[GGA-PBE] PtIr6Fe [P4/mmm, #123]: density of states within about 0.2 eV of the Fermi level = 1.231 states/eV per atom, spin polarisation near the Fermi level = 21.36 %, largest spin moment on one atom = 2.551 μB
[GGA-PBE] stannite Cu2MnSnS4 [I-42m], +1.5% uniaxial strain along [100]: density of states within about 0.2 eV of the Fermi level = 0.120 states/eV per atom, spin polarisation near the Fermi level = 18.01 %, largest spin moment on one atom = 3.961 μB, energy relative to the unstrained cell = 0.617 meV/atom [experiment: Cu2MnSnS4 (I-42m): ordered moment 4.28 μB (for Mn, at 2 K, by neutron diffraction, on a single crystal)]
[LDA] VBGe2 [R3m]: density of states within about 0.2 eV of the Fermi level = 0.938 states/eV per atom, mean Fermi velocity = 2.199 10⁵ m/s, spin polarisation near the Fermi level = 15.13 %, largest spin moment on one atom = 2.039 μB
[rSCAN] C54 TiSi2, under biaxial strain of +2% in the (001) plane: density of states within about 0.2 eV of the Fermi level = 0.329 states/eV per atom
[LAK] Cr4N [P-43m, #215]: density of states within about 0.2 eV of the Fermi level = 1.387 states/eV per atom
[LDA] Ta2NbGe3 [P-3m1]: density of states within about 0.2 eV of the Fermi level = 0.649 states/eV per atom
[GGA-PBEsol] B2 NbRu: density of states within about 0.2 eV of the Fermi level = 1.541 states/eV per atom, mean Fermi velocity = 3.438 10⁵ m/s
[LDA] MoVN2 [P-6m2, #187], (0001)-plane biaxial strain: +2%, cell clamped out of plane: density of states within about 0.2 eV of the Fermi level = 0.556 states/eV per atom, energy relative to the unstrained cell = 18.64 meV/atom, mean in-plane stress, positive in tension = 15.40 GPa
[GGA-PBEsol] Ag3Au [Cmmm, #65], [010], [100] shear strain component = +1.2%: density of states within about 0.2 eV of the Fermi level = 0.276 states/eV per atom
[r²SCAN] Mn2PdPt [P4mm, #99] (remark: not the ground state): density of states within about 0.2 eV of the Fermi level = 0.826 states/eV per atom, mean Fermi velocity = 3.743 10⁵ m/s, spin polarisation near the Fermi level = -0.99 %, largest spin moment on one atom = 3.659 μB [experiment: Mn2PdPt (L1_0 (CuAu-I type), Pt/Pd disordered, P4/mmm): ordered moment 4.093 μB (for Mn, 296 K, neutron powder diffraction)]
[GGA-PBE] Al4Cu2CoIr [Cmm2, #35], +0.75% [010] uniaxial strain: density of states within about 0.2 eV of the Fermi level = 0.092 states/eV per atom, energy relative to the unstrained cell = 0.599 meV/atom, uniaxial stress, positive in tension = 1.938 GPa
[LDA] AgZr2C [P63/mmc, #194], (0001)-plane biaxial strain: +1%, cell clamped out of plane: density of states within about 0.2 eV of the Fermi level = 0.854 states/eV per atom
[LDA] Hf5C2N3 [R-3m, #166], under biaxial strain of -4.5% in the (0001) plane: density of states within about 0.2 eV of the Fermi level = 0.223 states/eV per atom
[PBE+D3(BJ)] zinc-blende GaBi [F-43m]: density of states within about 0.2 eV of the Fermi level = 0.101 states/eV per atom
[TPSS] D019 SnTi3 [P63/mmc, #194]: density of states within about 0.2 eV of the Fermi level = 1.038 states/eV per atom
[PW91] MnPtPdNi [Pmmm], +1.8% shear strain between [001] and [100]: density of states within about 0.2 eV of the Fermi level = 0.874 states/eV per atom, mean Fermi velocity = 3.467 10⁵ m/s, spin polarisation near the Fermi level = -20.87 %, largest spin moment on one atom = 3.856 μB, energy relative to the unstrained cell = 1.609 meV/atom, shear stress = 1.988 GPa
[GGA-PBE] Pb2MnTiSi2 [C2/m, #12]: density of states within about 0.2 eV of the Fermi level = 0.663 states/eV per atom, spin polarisation near the Fermi level = -26.24 %, largest spin moment on one atom = 3.731 μB
[WC] PtAl2 [Fm-3m, #225], same cell size and shape as Al2Cu: density of states within about 0.2 eV of the Fermi level = 0.374 states/eV per atom, mean Fermi velocity = 10.16 10⁵ m/s
[PBEsol+D3(BJ)] GeC [P63/mmc]: density of states within about 0.2 eV of the Fermi level = 0.250 states/eV per atom, mean Fermi velocity = 6.826 10⁵ m/s
[r²SCAN] Ag2Mo5 [Fmmm, #69]: density of states within about 0.2 eV of the Fermi level = 0.662 states/eV per atom
[GGA-PBE] BaAl4Si3 [P4/mmm], on the lattice of BaMg4Si3: density of states within about 0.2 eV of the Fermi level = 0.358 states/eV per atom, elastic constant C11 = 41.84 GPa, elastic constant C12 = 45.49 GPa, elastic constant C13 = 29.24 GPa, elastic constant C33 = 22.15 GPa, elastic constant C44 = 7.02 GPa
[GGA-PBEsol] PtNi3Al4 [P4/mmm], -4.5% uniaxial strain along [110]: density of states within about 0.2 eV of the Fermi level = 0.429 states/eV per atom, energy relative to the unstrained cell = 12.32 meV/atom, uniaxial stress, positive in tension = -6.941 GPa
[GGA-PBE] CuGd2O4 [I4/mmm, #139], under biaxial strain of -3% in the (001) plane (remark: doubtful): density of states within about 0.2 eV of the Fermi level = 0.096 states/eV per atom, spin polarisation near the Fermi level = 5.45 %
[revPBE] TiPt6Si2 [P-6, #174], under 9 GPa pressure: density of states within about 0.2 eV of the Fermi level = 0.222 states/eV per atom